DFT results

| formula | symmetry | system | theory | remark | top zone-centre optical mode [cm⁻¹] | experimental value |
|---|---|---|---|---|---|---|
| sodium strontium antimonide (NaSrSb) | P-62m, #189 | - | PET-MAD-S 1.6 (machine-learned potential) | without LO-TO splitting | 199 | - |
| barium silver antimonide (BaAgSb) | P63/mmc, #194 | - | PET-OMAD-S (machine-learned potential) | without LO-TO splitting | 147 | - |
| LiI | Fm-3m | +1% uniaxial strain along [001] | DFT-PBE | without LO-TO splitting | 113 | LiI (Fm-3m): highest zone-centre phonon 144 cm⁻¹ (film, far-infrared transmission) |
| FeSi-type ruthenium monosilicide | - | - | DFT-PBE | without LO-TO splitting | 433 | - |
| alpha-Sn | Fd-3m | - | DFT-PBEsol | without LO-TO splitting | 181 | Sn (diamond cubic (alpha-Sn), Fd-3m): highest zone-centre phonon 198 cm⁻¹ (film, 300 K, Raman spectroscopy) |
| CsCl-type AgLi | Pm-3m, #221 | ε_biax = +2% in the (110) plane, all other strains zero | PET-OMat-S (machine-learned potential) | without LO-TO splitting | 298 | - |
| Mo3Ag | Cmmm | - | DFT (r2SCAN) | without LO-TO splitting | 251 | - |
| antifluorite dilithium selenide | - | - | DFT-PBEsol | without LO-TO splitting | 352 | - |
| gamma-titanium monoaluminide | P4/mmm, #123 | at 20 GPa | MACE-MPA-0 (machine-learned potential) | without LO-TO splitting | 368 | - |
| wurtzite zinc monoxide | - | +0.8% (0001) biaxial strain | DFT-PBEsol | without LO-TO splitting | 525 | ZnO (P63mc): highest zone-centre phonon 552 cm⁻¹ (the silent B1 mode, at 10 K, by inelastic neutron scattering, on a single crystal) |
| Al2SeS | R3m | - | rev-vdW-DF2 | without LO-TO splitting | 467 | - |
| Ti3Pt | Pm-3n | - | DFT-PBEsol | without LO-TO splitting | 313 | - |